First-principles data

Crystal, Symmetry, Method, Result, lab value
In3Ga3TeSe5Cl6, P-1, HSE06, theoretical least direct gap 3.32 eV; density 3.79 g/cm³; energy above competing phases 13 meV/atom, -
MgPb4TeSe4, I4/m, HSE06, theoretical least direct gap 1.51 eV, -
BeGeP2, Pmma, HSE06, theoretical least direct gap 0.23 eV, -
Nb2BaO4, Pmmn, HSE06, theoretical least direct gap 1.49 eV; theoretical band gap with spin-orbit coupling 1.49 eV, -
Hf2CN2F6, I222, r²SCANh, theoretical least direct gap 4.78 eV; theoretical band gap with spin-orbit coupling 4.51 eV; density 6.85 g/cm³; energy above competing phases 65 meV/atom, -
TaCu3Te3Se, R3m, HSE06, theoretical least direct gap 2.43 eV, -
Mo4Bi7YO24, P1, HSE06, theoretical least direct gap 3.31 eV, -
AlGe2Te, P-3m1, HSE06, theoretical least direct gap 1.19 eV; theoretical band gap with spin-orbit coupling 1.11 eV, -
LiRb3Br4, R-3c, HSE06, theoretical least direct gap 5.32 eV, -
B2OS2, R-3m, HSE06, theoretical least direct gap 5.02 eV, -
AlSiS, R-3m, HSE06, theoretical least direct gap 2.17 eV, -
LaAgO2, R-3m, HSE06, theoretical least direct gap 4.29 eV; density 5.96 g/cm³; energy above competing phases -23 meV/atom, -
Mg2ZnS3, Cmc21, HSEsol, theoretical least direct gap 4.11 eV; density 2.73 g/cm³; energy above competing phases 43 meV/atom, -
WTiO5, P-1, HSE06, theoretical least direct gap 3.88 eV; theoretical band gap with spin-orbit coupling 3.76 eV; density 6.60 g/cm³; energy above competing phases 55 meV/atom, -
Ru4Co2V2Ta3TiCaSb7, P1, HSE06, theoretical least direct gap 0.48 eV, -
Mg2ZnAs2, I41/acd, HSE06, theoretical least direct gap 1.58 eV, -
Al2Sr3Si3O12, Ia-3d, HSE06, theoretical least direct gap 6.40 eV; theoretical band gap with spin-orbit coupling 6.40 eV, -
NiCsO2, Cmce, r²SCAN+U, theoretical least direct gap 1.66 eV, -
SnAs2, Pbam, HSE06, theoretical least direct gap 0.94 eV; density 5.20 g/cm³; energy above competing phases 2 meV/atom, -
Ca2FeOsO6, P21, r²SCAN+U, theoretical least direct gap 1.29 eV; theoretical band gap with spin-orbit coupling 0.98 eV, Ca2FeOsO6 (P21/c): band gap 1.2 eV
Ta2Au3Cu3Se8, R3m, HSE06, theoretical least direct gap 2.43 eV; density 6.01 g/cm³, -
Y2SbO8As, P2/c, HSE06, theoretical least direct gap 4.91 eV, -
Th(CN2)2, Fddd, HSE06, theoretical least direct gap 4.56 eV, -
MoKRbO4, C2/m, r²SCAN+rVV10, theoretical least direct gap 4.97 eV, -
CsBaP, P4/nmm, HSE06, theoretical least direct gap 1.75 eV; theoretical band gap with spin-orbit coupling 1.72 eV, -
Ga2SrSi2As2, R-3m, HSE06, theoretical least direct gap 0.89 eV, -
Pb5Cu2Se6, R-3m, HSEsol, theoretical least direct gap 0.36 eV; density 8.26 g/cm³; energy above competing phases 12 meV/atom, -
Mg7Si8O24, C2/m, HSE06, theoretical least direct gap 5.68 eV, -
Zn2OSe, I-42d, HSE06, theoretical least direct gap 1.84 eV, -
B3N3H2, P21/m, HSE06, theoretical least direct gap 5.66 eV, -
V3SbO10, P1, r²SCAN+rVV10, theoretical least direct gap 2.37 eV, -
BiAsO3, Cc, HSEsol, theoretical least direct gap 3.92 eV; density 6.49 g/cm³; energy above competing phases 84 meV/atom, -